Computed values

crystal	space group	system	functional	remark	result	measured
rhombohedral ordered AlP0.5As0.5	R3m, No. 160	(11-20) slab, 7.9 Å film	DFT (PBEsol)	-	electron affinity 4.41 eV	-
orthorhombic CoNiF4	Cmmm, No. 65	-	DFT (PBE)	-	largest spin moment on one atom 2.571 μB	-
cubic YAuPb	F-43m, No. 216	-	DFT (r2SCAN)	-	density of states within about 0.2 eV of the Fermi level 0.054 states/eV per atom	-
rhombohedral InGaSSe	R3m, No. 160	isolated sheet, 2 layers	PBE+D3(BJ)	-	mean distance to the nearest neighbour 2.508 Å; height between the outermost atoms 13.05 Å; mean spacing of the layers 8.033 Å	-
wurtzite AlN	P63mc	neutral H interstitial, 36-atom cell	revPBE	-	net spin moment of the cell 1 μB; largest spin moment on one atom 0.188 μB	-
orthorhombic ordered Ge0.5Si0.5O2	Pmn2_1, No. 31	(100) slab, 7.0 Å film	DFT (PBEsol)	-	electron affinity 5.82 eV	-
pyrite-type NiS2	Pa-3	-	DFT (r2SCAN)	-	density of states within about 0.4 eV of the Fermi level 0.741 states/eV per atom	-
rhombohedral In2NAs	R3m, No. 160	-	PW91	-	volume 22.8 Å³/atom	-
willemite-II Si3N4	I-43d	neutral Li interstitial, 28-atom cell	RPBE	doubtful	net spin moment of the cell 0.111 μB; largest spin moment on one atom 0.015 μB	-
Hf2ZrSe6	R-3	sheet, 1 layer	r²SCAN+D3(BJ)-ATM	-	cleavage energy 0.27 J/m2	-
tetragonal HfO2	-	(100) slab, 7.1 Å film	DFT (PBEsol)	-	electron affinity 2.17 eV	HfO2 (phase not stated): electron affinity = 2.5 eV
corundum-type In2S3	-	(0001) slab, 8.9 Å film	PBE0@PBE	-	computed band gap 3.37 eV	bulk In2S3 (beta, tetragonal, I41/amd): band gap = 2.0 eV (single crystal, optical absorption)
tetragonal CaMgF4	I4_1md, No. 109	-	DFT (r2SCAN)	-	lattice constant a 6.924 Å; lattice constant c 6.634 Å	-
monoclinic Tl3Al3Se5Te	Cm, No. 8	-	SevenNet-0+D3(BJ) (machine-learned potential)	-	formation energy -0.43 eV/atom	-
trigonal YSc2N3	P-3m1, No. 164	substitutional carbon impurity at the nitrogen site (C_N) (site 3 of 3), 5.56% C	DFT (PBE)	-	lattice constant a 3.298 Å; lattice constant c 16.12 Å; mean distance from the doped site to its 6 nearest neighbours 2.320 Å; change in volume per atom 0.642 %	-
orthorhombic AgInS2	-	(010) slab, 4.1 Å film	DFT (PBEsol)	-	electron affinity 3.96 eV	-
MoN	P63/mmc	(10-10) surface, 12.4 Å film	DFT (PBE)	-	surface energy 1.96 J/m2	-
Al6P5As	Pm	neutral P vacancy (site 3 of 5), 24-atom cell, from the pure elements	DFT (r2SCAN)	doubtful: it includes the strain energy of another functional's geometry	formation energy 4.54 eV	-
rhombohedral ordered AlAs0.5Sb0.5	R3m, No. 160	-	DFT (PBE)	-	computed smallest direct gap 0.408 eV	-
trigonal AuCuSnBi	P3m1, No. 156	substitutional antimony impurity at the tin site (Sb_Sn), 1 in 9	DFT (PBE)	-	substitution energy 0.14 eV	-
MnP-type NiSi	-	(100) slab, 10.3 Å film	DFT (PBE)	-	mean distance to the nearest neighbour 2.285 Å; distance between the film's outermost nuclei 9.346 Å; shortest distance between two atoms 2.246 Å	-
Hf5Zr	P-6m2	W substituting for Hf (site 2 of 3), 1 in 20	DFT (PBEsol)	-	substitution energy 1.37 eV	-
B20 MnSi	-	(001) slab, 6.8 Å film	PET-OMat-S (machine-learned potential)	-	surface energy 2.06 J/m2	-
Hf4C3N	Pm-3m	neutral N vacancy, 32-atom cell, from the pure elements	DFT (PBE)	-	formation energy 3.78 eV	-